DFT-PBE gives zinc-blende SnC in F-43m a calculated electronic band gap of 0.6 eV.
HSE06@PBE predicts that Ga4P2AsSb in Pmm2 has a calculated electronic band gap of 1.0 eV.
DFT-PBE gives HfZr2NbO8 in Pmm2 (+2% (001) biaxial strain) a calculated electronic band gap of 0.0 eV.
Measurements on TiO2 (anatase, I41/amd) at ambient pressure find a band gap of 3.2 eV. PBE0 predicts that titanium dioxide in Fd-3m (at a pressure of 4.5 GPa) has a calculated electronic band gap of 5.8 eV.
DFT-r2SCAN gives BaTiGe in P4/nmm ((001)-plane biaxial strain: +1.6%, cell clamped out of plane) a calculated electronic band gap of 0.0 eV.
DFT-PBE gives LaAgSTe in P21/c (+1.6% biaxial strain in the (010) plane) a calculated electronic band gap of 0.7 eV.
HSEsol gives SnBeS2 in P-6m2 a calculated electronic band gap of 1.9 eV.
SCAN gives ZnTaO3 in Pm-3m a calculated electronic band gap of 0.0 eV.
PBE0@PBE predicts that matlockite-type SrFCl in P4/nmm (+3% strain along the [100] axis, no transverse cell relaxation) has a calculated electronic band gap of 8.1 eV.
revPBE predicts that Ga3PAs2 in P3m1 has a calculated electronic band gap of 0.6 eV.
DFT (LDA) predicts that Y4P2O3 in P-6m2 has a calculated electronic band gap of 0.0 eV.
GW (G0W0 from PBE) predicts that ordered Ge0.25Si0.75O2 in C2/m has a calculated electronic band gap of 6.8 eV.